Computed values

When rock salt tantalum carbide in Fm-3m, #225 (+1.6% equibiaxial strain in (001)) is calculated with GGA-PBEsol (remark: without LO-TO splitting), the highest optical phonon frequency at Γ is 583 1/cm.
We ran GGA-PBEsol on NaCl-type strontium oxide (remark: without LO-TO splitting) and found that its highest optical phonon frequency at Γ is 206 1/cm. As measured, it has a highest zone-centre phonon of 227 cm⁻¹ (infrared dielectric response).
We ran GGA-PBE on Rh3Ag in P4/mmm (remark: without LO-TO splitting) and found that its highest optical phonon frequency at Γ is 236 1/cm.
When AlWRuC in P-6m2 is calculated with GGA-PBEsol (remark: without LO-TO splitting), the highest optical phonon frequency at Γ is 670 1/cm.
We ran MEAM (force field) on gamma-titanium aluminide in P4/mmm, #123 (-1.5% equibiaxial strain in (001)) (remark: without LO-TO splitting) and found that its highest optical phonon frequency at Γ is 397 1/cm.
We ran GGA-PBE on trigonal TaHfC2 in P-3m1, #164 (remark: without LO-TO splitting) and found that its highest optical phonon frequency at Γ is 631 1/cm.
We ran GGA-PBEsol on nantokite (copper(I) chloride) (remark: without LO-TO splitting) and found that its highest optical phonon frequency at Γ is 169 1/cm. Measurements on it find a highest zone-centre phonon of 166 cm⁻¹ (4.2 K, inelastic neutron scattering).
When D022 niobium trialuminide in I4/mmm, #139 (uniaxial strain ε = +2% along [110]) is calculated with GGA-PBEsol (remark: without LO-TO splitting), the highest optical phonon frequency at Γ is 364 1/cm.
When cubic mercuric fluoride is calculated with GGA-PBEsol (remark: without LO-TO splitting), the highest optical phonon frequency at Γ is 241 1/cm.
When trigonal ordered AlP0.5Sb0.5 in P3m1, #156 is calculated with GGA-PBEsol (remark: without LO-TO splitting), the highest optical phonon frequency at Γ is 412 1/cm.
When hexagonal ordered Mo0.5W0.5N in P-6m2, #187 is calculated with r²SCAN (remark: without LO-TO splitting), the highest optical phonon frequency at Γ is 507 1/cm.
We ran GGA-PBEsol on beta-cristobalite-type germanium dioxide in I-42d, #122 (remark: without LO-TO splitting) and found that its highest optical phonon frequency at Γ is 895 1/cm. In experiments on GeO2 (rutile, P42/mnm), the highest zone-centre phonon is 870 cm⁻¹ (single crystal, nonpolarized backscattering Raman).
We ran GGA-PBEsol on AlBNP in P3m1 (+1.6% biaxial strain in the (0001) plane) (remark: without LO-TO splitting) and found that its highest optical phonon frequency at Γ is 842 1/cm.
We ran GGA-PBEsol on alpha-calcium fluoride (remark: without LO-TO splitting) and found that its highest optical phonon frequency at Γ is 320 1/cm. As measured, it has a highest zone-centre phonon of 323 cm⁻¹ (fluorite, single crystal, 300 K, Raman spectroscopy).
When rock salt calcium sulfide (P = 2 GPa) is calculated with GGA-PBEsol (remark: without LO-TO splitting), the highest optical phonon frequency at Γ is 246 1/cm. Experiment gives CaS (Fm-3m) at ambient pressure a highest zone-centre phonon of 229 cm⁻¹ (single crystal, infrared reflection).
We ran GGA-PBEsol on geikielite (magnesium titanate) (remark: without LO-TO splitting) and found that its highest optical phonon frequency at Γ is 702 1/cm. In experiments on MgTiO3 (R-3), the highest zone-centre phonon is 714 cm⁻¹ (powder, 293 K, Raman spectroscopy).
When rock-salt KBr in Fm-3m is calculated with PET-OMAD-S (machine-learned potential) (remark: without LO-TO splitting), the highest optical phonon frequency at Γ is 109 1/cm. In experiments on KBr (Fm-3m), the highest zone-centre phonon is 115 cm⁻¹ (film, far-infrared transmission).
We ran SevenNet-l3i5 (machine-learned potential) on rhombohedral BaHgO2 in R-3m, #166 (remark: without LO-TO splitting) and found that its highest optical phonon frequency at Γ is 588 1/cm.
When cubic zinc sulfide (P = 10 GPa) is calculated with GGA-PBEsol (remark: without LO-TO splitting), the highest optical phonon frequency at Γ is 329 1/cm. Experimentally, ZnS (F-43m) at ambient pressure has a highest zone-centre phonon of 277 cm⁻¹ (Raman scattering at room temperature).
When monoclinic GaAl2PAs2 in Cm, #8 is calculated with PET-OMAD-S (machine-learned potential) (remark: without LO-TO splitting), the highest optical phonon frequency at Γ is 410 1/cm.
We ran GGA-PBEsol on Al2BP3 in P3m1 (-1.6% biaxial strain in the (0001) plane) (remark: without LO-TO splitting) and found that its highest optical phonon frequency at Γ is 706 1/cm.
When tetragonal ZrSiO in P4/nmm, #129 is calculated with GGA-PBEsol (remark: without LO-TO splitting), the highest optical phonon frequency at Γ is 514 1/cm.
When tetragonal AlCu in P4/nmm, #129 is calculated with GGA-PBEsol (remark: without LO-TO splitting), the highest optical phonon frequency at Γ is 359 1/cm.
When rock salt barium sulfide is calculated with GGA-PBEsol (remark: without LO-TO splitting), the highest optical phonon frequency at Γ is 147 1/cm. Measurements on it find a highest zone-centre phonon of 150 cm⁻¹ (infrared reflection TO mode).
When B2 ScCd is calculated with GGA-PBEsol (remark: without LO-TO splitting), the highest optical phonon frequency at Γ is 178 1/cm.
We ran GGA-PBEsol on rock salt sodium chloride (P = 8 GPa) (remark: doubtful; without LO-TO splitting) and found that its highest optical phonon frequency at Γ is 260 1/cm. Experimentally, NaCl (Fm-3m) has a highest zone-centre phonon of 164 cm⁻¹ (film, far-infrared transmission).
When B1 scandium monoselenide is calculated with GGA-PBEsol (remark: without LO-TO splitting), the highest optical phonon frequency at Γ is 247 1/cm.
When tetragonal calcium disilicide is calculated with GGA-PBEsol (remark: without LO-TO splitting), the highest optical phonon frequency at Γ is 471 1/cm. In the lab, CaSi2 (layered Zintl phase, R-3m) shows a highest zone-centre phonon of 415 cm⁻¹ (powder, Raman spectroscopy).
We ran PET-OMAD-S (machine-learned potential) on tetragonal Ga3P2Sb in I-4m2, #119 (remark: without LO-TO splitting) and found that its highest optical phonon frequency at Γ is 336 1/cm. When Ga3P2Sb (alloy, F-43m) is measured, the highest zone-centre phonon is 335 cm⁻¹ (film, Raman scattering).
When hexagonal NaIn2 in P63/mmc, #194 is calculated with DFT-LDA (remark: without LO-TO splitting), the highest optical phonon frequency at Γ is 168 1/cm.
We ran PET-OMAD-S (machine-learned potential) on rhombohedral BAl3As4 in R3m, #160 (remark: without LO-TO splitting) and found that its highest optical phonon frequency at Γ is 619 1/cm.
When B2 ruthenium aluminide in Pm-3m, #221 is calculated with SevenNet-0 (machine-learned potential) (remark: without LO-TO splitting), the highest optical phonon frequency at Γ is 196 1/cm.